Calculated properties

| Formula | Space group | Case | experimental value | Method | Remark | Result |
|---|---|---|---|---|---|---|
| orthorhombic CrMnO$_4$ | #65 | - | Mn0.5Cr0.5O2 (alloy, orthorhombically distorted rutile, CaCl2 type, Pnnm): saturation moment per atom 0.107 μB | r2SCAN | - | largest atomic magnetic moment 2.43 Bohr magnetons; magnetization 0.00 T; absolute DOS spin polarization at E$_F$ 0.0 %; energy by which FM order is favored over the best competing order -14 meV per magnetic atom |
| orthorhombic SnClF | #33 | - | SnClF (Pnma): volume 22.59 Å³/atom (diffraction) | r²SCAN+rVV10 | - | cell volume per atom 21.1 Å^3/atom |
| monoclinic NaYP₂O₇ | No. 4 | - | - | HSE06 | - | theoretical smallest direct gap 7.30 eV |
| rhombohedral LiNaTe$_2$O$_6$ | #146 | - | - | r²SCAN, static, by perturbation theory | - | powder-averaged static SHG coefficient 31.32 pm/V; largest zero-frequency second-harmonic coefficient d for co-polarized fields 41.58 pm/V |
| hieratite (K$_2$SiF$_6$) | - | - | - | r2SCAN | - | static dielectric constant 4.9 |
| hexagonal Ga$_2$Ba$_2$I | #194 | - | - | r²SCAN+rVV10 | - | cell volume per atom 33.9 Å^3/atom |
| tetragonal Cu$_2$Ti$_2$SiP | #99 | - | - | r2SCAN | - | ΔH$_f$ -0.70 eV per atom |
| elpasolite InNaRb$_2$F$_6$ | - | - | - | r2SCAN | - | total magnetic moment per atom 0.00 μ_B/atom |
| monoclinic MoRbO$_3$F | #8 | start: r²SCAN | - | GW (G0W0 from r²SCAN) | - | theoretical E$_{gap}$ 4.06 eV |
| trigonal AgTe$_2$ | #164 | - | - | r²SCAN+rVV10 | - | ρ 7.66 g/cm3; ΔE vs. competing phases 57 meV/atom; cohesive energy E$_c$ 2.71 eV per atom; N(E$_F$) 0.47 per eV per atom |
| hexagonal Sn$_2$Na | #191 | - | Sn2Na (phase not stated): formation enthalpy -20 kcal/mol (298 K) | r2SCAN | - | ΔH$_f$ -0.15 eV per atom |
| trigonal ScAgS$_2$ | #156 | - | - | r²SCAN+rVV10 | - | ρ 4.37 g/cm3; ΔE vs. competing phases 14 meV/atom; cohesive energy E$_c$ 4.81 eV per atom |
| orthorhombic CuLa$_2$RbTeSe$_3$ | #63 | - | - | r2SCAN | - | total magnetic moment per atom 0.00 μ_B/atom |
| NbBeSi | P4/nmm | - | - | r2SCAN | - | total magnetic moment per atom 0.00 μ_B/atom |
| orthorhombic Ti$_2$AgNdO$_6$ | #63 | - | - | r2SCAN | 4f levels left out | theoretical smallest direct gap 1.60 eV |
| TbSc4S5 | C2/m | - | - | anisotropic Eliashberg theory in r²SCAN | - | superconducting transition temperature from anisotropic Eliashberg theory with the r2SCAN functional 7.6 K |
| tetragonal SnSrSeS | #99 | - | - | r²SCAN+rVV10 | - | total magnetic moment per atom 0.00 μ_B/atom |
| rhombohedral BaNa$_4$As$_2$ | #166 | - | - | r²SCAN+rVV10 | - | ρ 3.38 g/cm3; ΔE vs. competing phases 18 meV/atom; cohesive energy E$_c$ 2.60 eV per atom |
| orthorhombic MgNa$_2$SiO$_4$ | #33 | - | volume 12.63 Å³/atom (293 K, diffraction) | r2SCAN | - | cell volume per atom 12.7 Å^3/atom |
| LuNiB4 | Cmmm | - | - | PBEsol, at 300 K with vibrations | - | vibrationally corrected PBEsol equilibrium volume at 300 K 9.14 Å^3/atom |
| maslovite (PtBiTe) | - | - | PtBiTe (maslovite, Pa-3): density 11.81 g/cm³ | r²SCAN+rVV10 | - | ρ 11.80 g/cm3; ΔE vs. competing phases -14 meV/atom; cohesive energy E$_c$ 4.09 eV per atom; N(E$_F$) 0.46 per eV per atom |
| tetragonal Cu$_2$CaP$_2$ | #139 | - | - | r2SCAN | - | flat-surface solar absorptance 58 %; plasmonic quality factor −ε$_1$/ε$_2$ at 633 nm 0.00; reflectance R at λ = 633 nm 44 %; luminous transmittance in daylight (10 nm film) 32 %; difference in %R between polarizations (λ = 633 nm) 28 points; second-largest principal plasma energy ħω_p as a fraction of the largest 0.93 |
| antifluorite Na2Se | Fm-3m | - | - | HSE06 | - | theoretical smallest direct gap 3.00 eV |
| rhombohedral Pb$_5$Ba$_3$S$_8$ | #166 | - | - | r2SCAN | - | ρ 6.09 g/cm3; ΔE vs. competing phases 24 meV/atom; cohesive energy E$_c$ 4.05 eV per atom |
| monoclinic AuHS | #12 | - | - | r²SCAN+D4 | - | ΔH$_f$ -0.12 eV per atom |
| L12 In$_3$Y | - | - | - | r2SCAN | - | ω$_p$,min over all directions 6.41 eV; largest principal plasma frequency 6.41 eV; root mean square Fermi velocity 8.79 10⁵ m/s; resistivity scaling figure of merit ρ$_0$ × λ 11.4 10⁻¹⁶ Ω m²; resistivity × electron MFP, best axis 11.4 10⁻¹⁶ Ω m²; ρ$_{0λ}$ along the worst transport axis 11.4 10⁻¹⁶ Ω m² |
| trigonal AlGaLaH | #156 | - | - | r2SCAN | - | ρ 5.39 g/cm3; ΔE vs. competing phases -34 meV/atom; cohesive energy E$_c$ 3.85 eV per atom; N(E$_F$) 0.02 per eV per atom |
| NaLaS2 | Fd-3m | - | - | PBEsol, Reuss's bound at 300 K | - | B$_R$ (300 K, PBEsol) 39 GPa |
| triclinic UBa$_2$Na$_2$O$_2$S$_4$ | #2 | - | - | HSE06 | - | theoretical E$_{gap}$ 2.56 eV |
| monoclinic RhSbAs | #14 | - | band gap 0.4 eV (ceramic, 300 to 500 K, approximate thermal gap, sintered sample, resistivity vs temperature) | evGW0 from r²SCAN | - | evGW0 direct band gap 0.89 eV |
| rhombohedral NaKC$_6$Cl | #160 | - | - | r²SCAN+rVV10, for the best-conducting or the mean polarisation | - | lowest plasmon excitation energy (polarization-averaged or polarized along the best-conducting direction) 2.66 eV |
| Bi2InPSe3 | R3m | - | - | HSE06 | - | theoretical smallest direct gap 1.22 eV |